| Crystal | Space group | Case | experiment | Method | Result |
|---|---|---|---|---|---|
| beta-brass (CuZn) | Pm-3m, no. 221 | - | volume = 12.77 Å³/atom (diffraction) | DFT (PBEsol) | atomic volume 12 Å³ per atom |
| rock-salt TiN | Fm-3m | +3% biaxial strain in the (110) plane | unstrained TiN (fcc, Fm-3m): density = 5.42 g/cm³ (from lattice parameter) | DFT (PBEsol) | crystal density 5.297 g/cm3; average distance from each atom to its closest neighbor 2.117 Å; smallest first-neighbour distance of titanium 2.117 Å; longest Ti bond length in the first coordination shell 2.166 Å; strain perpendicular to the (110) plane -1.732 % |